Computed values

compound	symmetry	system	experiment	functional	remark	result
Na₉SbP₂	Immm, No. 71	-	-	DFT (PBE)	doubtful: it includes the strain energy of another functional's geometry	Na₃P–Na₃Sb mixing energy (Fm3̄m endmembers as reference) 7.934 meV/atom
Ge2SSe	Pm	sheet, 1 layer	bulk Ge2SSe (alloy, Pnma): band gap 1.28 eV (optical absorption)	HSE06@PBE	-	calculated electronic band gap 1.8 eV
ordered Sc₂Se₀.₅S₂.₅	-	neutral S monovacancy (site 3 of 5) in a sheet, 30-atom cell	-	DFT-LDA	doubtful	ionization potential 5.4 eV
diamond cubic Si	Fd3̄m, No. 227	(111) slab, 6.3 Å film, hydrogen-capped	bulk Si (cubic, Fd-3m): band gap 1.11 eV	HSE06 hybrid DFT	-	calculated electronic band gap 2.1 eV
TiVGeSi3	C2	-	-	DFT (PBE)	-	heat of formation -0.4 eV/atom
Sn₃SiGe₂C₆	Cm, No. 8	Ga incorporated on the Ge sublattice, 1 in 6	-	PET-OMat-S (machine-learned potential)	-	ΔE_sub 0.3 eV
Zr₃HfCN₃	P3m1, No. 156	B incorporated on the C sublattice, 1 in 4	-	r2SCAN meta-GGA	-	mean density of states in a window of roughly ±0.4 eV centred on EF 0.258 states/eV per atom
ordered Si₀.₅Ge₂.₅N₄	Pm, No. 6	neutral Si on the Ge site (site 5 of 5), 28-atom cell, from the pure elements	-	PET-MAD-S 1.6+D3(BJ) (machine-learned potential)	-	E_f -2.5 eV
Ge4Si	C2/m	(100) surface, 11.6 Å film, hydrogen-capped	-	WC	-	electron affinity (EA) 3.7 eV
Al₂O₃	R3m, No. 160	(112̄0) slab, 9.0 Å film	bulk Al2O3 (α, R-3c): band gap 8.7 eV (single crystal)	HSE06 hybrid DFT	-	calculated minimum direct energy gap 5.220 eV
InGaSe2	R3m	sheet, 2 layers	-	PBE+D3(BJ)	-	energy of cleavage 0.3 J/m^2
SnCsI₂Br perovskite	P4/mmm, No. 123	-	-	HSEsol	doubtful: it includes the strain energy of another functional's geometry	CsSnI₃–CsSnBr₃ mixing energy (Pm3̄m endmembers as reference) 1.206 meV/atom
Ni₂Pd₃VSiGe₂	Pm, No. 6	-	-	DFT (PBEsol)	-	mean density of states in a window of roughly ±0.4 eV centred on EF 0.692 states/eV per atom; electron spin polarization in an energy window around EF -1.88 %; largest local spin magnetic moment μ_spin 1.002 μB; VPd₃Ni₂Si₃–VPd₃Ni₂Ge₃ mixing energy (Amm2 endmembers as reference) -0.931 meV/atom
β-Si3N4	P63/m	neutral Li interstitial, 28-atom cell	-	DFT (PBE)	-	maximum host-atom displacement 0.065 angstrom
Hf3Si3N8	R3	-	-	DFT-LDA	-	calculated largest gap near EF 2.740 eV; calculated occupied-unoccupied gap 2.740 eV
ordered W₀.₅Mo₀.₅Si₂	Cmmm, No. 65	-	-	MACE-MPA-0 (machine-learned potential)	-	bulk modulus K 277 GPa
Sn₂Ag	Fm3̄m, No. 225	-	-	DFT (PBEsol)	-	mean density of states in a window of roughly ±0.4 eV centred on EF 0.479 states/eV per atom
Ga₅In₂As₇	P1, No. 1	neutral Ga monovacancy (site 3 of 5), 28-atom cell, from the pure elements	-	MACE-MPA-0 (machine-learned potential)	-	E_f 2.2 eV
Hg2ZnSSe2	Cm	(010) surface, 6.3 Å film	-	DFT (PBE)	-	ionization potential 5.6 eV
Mn2AlSb	-	(100) film, about 10 Å thick (on the ordered crystal's own axes)	-	DFT (PBE)	-	work function φ 4.3 eV
Al₄HfBa	F4̄3m, No. 216	Zr incorporated on the Hf sublattice, 1 in 4	-	AM05	doubtful: it includes the strain energy of another functional's geometry	ΔE_sub -0.5 eV
Ga4AlP5	R3m	(11-20) surface, 3.9 Å film	-	HSE03	-	ionization potential 6.0 eV
cubic AlSb	-	neutral Sb monovacancy, 32-atom cell	-	DFT (PBE)	-	mean radial displacement of the defect's first coordination shell (positive outward) -0.297 angstrom; maximum host-atom displacement 0.297 angstrom
lonsdaleite-type Sn	-	(0001) slab, 11.3 Å film, hydrogen-capped	-	DFT (PBEsol)	-	surface energy γ relative to the bulk crystal and gas-phase H₂ 0.386 J/m^2
BiSb	P2/c	(001) surface, 12.8 Å film	-	PET-MAD-S 1.6 (machine-learned potential)	-	surface energy σ 0.2 J/m^2
A15 SnNb₃	-	Zr incorporated on the Nb sublattice, 4.17% Zr	-	DFT (PBEsol)	doubtful: the average over energy may be far from the value at the Fermi level itself, and can even change the other way	mean density of states in a window of roughly ±0.4 eV centred on EF 1.163 states/eV per atom
SbPO₄	-	2D sheet	-	r2SCAN meta-GGA	-	ionization potential 7.0 eV
SiSSe	-	sheet	-	HSE06 hybrid DFT	-	calculated largest gap near EF 1.433 eV; calculated occupied-unoccupied gap 1.433 eV
ordered MoS₀.₂₅Te₁.₇₅	P3m1, No. 156	-	-	HSE06 hybrid DFT	-	calculated largest gap near EF 0.274 eV; calculated occupied-unoccupied gap 0.274 eV
MnP-type PtSi	-	(001) slab, 12.0 Å film	-	DFT (PBE)	-	surface energy σ 1.4 J/m^2
BiNaF₄	R3̄m, No. 166	-	-	DFT (PBE)	-	unit-cell parameter a 4.121 angstrom; c 19.30 angstrom
ZrSnS4	P2/m	sheet, 2 layers	-	optB88-vdW	-	ionization potential 6.6 eV